Simulation summary

| compound | space group | case | method | remark | result | experiment |
|---|---|---|---|---|---|---|
| Ru | Fm-3m | (111) surface plane, 17.6 Å thin film | DFT (r2SCAN) | - | workfunction 4.97 eV | Ru (P63/mmc): work function = 4.52 eV (mean of literature values, surface cleanliness less certain) |
| delafossite AgInO₂ | - | - | DFT (PBEsol) | - | theoretical largest eigenvalue gap in the neighborhood of the Fermi level 0.261 eV; theoretical HOMO-LUMO energy gap ΔE_HL 0.261 eV | band gap = 2.05 eV (3-layer polytype, powder, diffuse reflectance) |
| ordered W₀.₅Mo₀.₅Si₂ | C2/m | (100) surface plane, 8.1 Å thin film | RPBE | - | workfunction 4.31 eV | - |
| HfWO₄ (hafnium tungsten oxide) | P-1 | - | DFT (r2SCAN) | doubtful: it includes the strain energy of another functional's geometry | E_f -2.68 eV/atom | - |
| ordered PtGe₀.₅Si₀.₅ | Pmn2₁ | - | SevenNet-l3i5 (machine-learned potential) | - | average volume per atom 16.2 Å^3/atom | - |
| FeB (iron boride) | Cmcm | chromium substituting for iron, 12.5% Cr-doped | DFT (PBEsol) | - | near-Fermi-level density of states (DOS, window half-width ≈ 0.4 eV) 0.746 states/eV per atom; spin polarization P close to the Fermi level -33.81 %; net μ_spin per cell 9.615 μB; max. atomic spin moment m_s 1.382 μB | - |
| ZrOs | Pm-3m | (110) surface, 9.3 Å film | DFT (r2SCAN) | - | near-Fermi-level density of states (DOS, window half-width ≈ 0.2 eV) 0.703 states/eV per atom | - |
| PbSe (lead selenide) | - | (110) film, thickness t ≈ 13 Å | HSE06@PBE | - | theoretical VBM–CBM gap 1.37 eV | - |
| Cs3RbCl4 | Pm-3m | - | PBEsol+D3 | doubtful: it includes the strain energy of another functional's geometry | ΔE_mix vs. Fm-3m CsCl and Fm-3m RbCl 8.464 meV per atom | - |
| Li₆CoCl₈ (lithium cobalt chloride) | I4/mmm | nickel substituting for lithium, 1 of 12 replaced | DFT (PBE) | - | energy of substitution 3.82 eV | - |
| ordered Ga₀.₄Al₀.₆Sb | C2 | - | PW91 | doubtful: it includes the strain energy of another functional's geometry | E_f -0.19 eV/atom | - |
| ordered TaAs₀.₇₅P₀.₂₅ | C2 | neutral vacancy on the tantalum sublattice (site 1 of 3), 32-atom supercell | DFT (r2SCAN) | - | mean outward relaxation of the nearest neighbours around the defect -0.043 Å; largest displacement magnitude among host-lattice atoms 0.133 Å | - |
| CuPt-ordered Ga₀.₅In₀.₅As | R3m | neutral interstitial indium, relative to the pure elements, supercell of 28 atoms | PET-OMAD-S (machine-learned potential) | - | formation energy E_f 2.41 eV | - |
| AlB5P5N | P31m | - | PBEsol+D3 | - | theoretical VBM–CBM gap 0.44 eV | - |
| Li₂VAlO₄ (lithium vanadium aluminum oxide) | - | (100) film, ~10 Å thick, indexed on the ordered crystal's axes, outermost V replaced by Co | DFT (r2SCAN) | - | total magnetic moment per atom 0.25 Bohr magnetons per atom | - |
| α-Ta₂C | - | (10-10) surface plane, 13.4 Å thin film | RPBE | - | near-Fermi-level density of states (DOS, window half-width ≈ 0.2 eV) 0.631 states/eV per atom | - |
| TiS2 | P-3m1 | sheet, 3 layers | DFT (r2SCAN) | doubtful | workfunction 5.93 eV | - |
| In₂BiGaO₆ (indium bismuth gallium oxide) | R3 | - | rSCAN | - | harmonic average of the effective mass of holes over crystal directions 2.117 m_0 | - |
| BaTiSe₂H₂ | Pmm2 | bismuth substituting for selenium (6-fold site), 1 of 8 replaced | r2SCAN+rVV10 | doubtful | net μ_spin per cell 1 μB | - |
| beta-Si₃N₄ | - | carbon substituting for nitrogen (site 2 of 2), 6.25% C-doped | HSE06@PBE | - | theoretical largest eigenvalue gap in the neighborhood of the Fermi level 3.126 eV; theoretical HOMO-LUMO energy gap ΔE_HL 1.919 eV; net μ_spin per cell 1 μB; max. atomic spin moment m_s 0.226 μB | undoped Si3N4 (amorphous): band gap = 5.0 eV (stoichiometric) |
| zinc-blende GaAs | F-43m | (110) surface, 12.2 Å film | MS2 | doubtful: it includes the strain energy of another functional's geometry | surface energy γ 0.70 J/m² | surface energy = 0.86 J/m² (zinc-blende, (110) face) |
| H₂NiO₂ | P-3m1 | sheet, thickness 1 layer | rev-vdW-DF2 | - | energy of cleavage 0.54 J/m² | - |
| BaCuF₄ (barium copper fluoride) | Cmc2₁ | neutral vacancy on the fluorine sublattice (site 1 of 4), relative to the pure elements, supercell of 24 atoms | DFT (PBEsol) | - | formation energy E_f 2.68 eV | - |
| CdPd₁₁Au₆In₆Sn₆ | P31m | - | DFT-LDA | - | near-Fermi-level density of states (DOS, window half-width ≈ 0.4 eV) 0.383 states/eV per atom | - |